Simulation summary

Calculations on pyrite-type ZnO2 with PBEsol yield a bulk elastic modulus of 159 GPa. Measurements on ZnO2 (Pa-3) find a bulk modulus of 174 GPa (nanostructure, compression to 36 GPa at room temperature).